First-principles data

With DFT-PBEsol, we obtain for trigonal ordered Ga$_{0.5}$Al$_{0.5}$N (space group P3m1) a mean high-frequency relative permittivity of 5.234, a long-wavelength index of refraction (isotropic average) of 2.288 and a double refraction (n$_{e}$ − n$_{o}$) of 0.039. When Ga0.5Al0.5N (alloy, P63mc) is measured, the electronic permittivity is 4.4 (film, in the basal plane, infrared ellipsometry).
Calculations on Sn4SSeTe2 (space group Pm, monoclinic) with DFT-r2SCAN yield a ΔH$_{f}$ of -0.32 eV per atom.
With MACE-MPA-0 (machine-learned potential), we obtain for trigonal CdAs$_{2}$O$_{6}$ (space group P$\bar{3}$1m) a C$_{44}$ of 39.43 GPa, a Poisson's ratio ν$_{H}$ in the Hill approximation of 0.303, a polycrystalline P-wave velocity of 6.127 km s⁻¹, a transverse wave speed c$_{T}$ in a polycrystalline solid of 3.256 km s⁻¹ and a Debye temperature from elastic constants of 477.4 K.
Calculations on orthorhombic ordered Hf$_{0.25}$Ti$_{0.75}$O$_{2}$ (space group Immm) with SevenNet-l3i5+D3(BJ) (machine-learned potential) yield an average volume per atom of 11.0 Å^3/atom.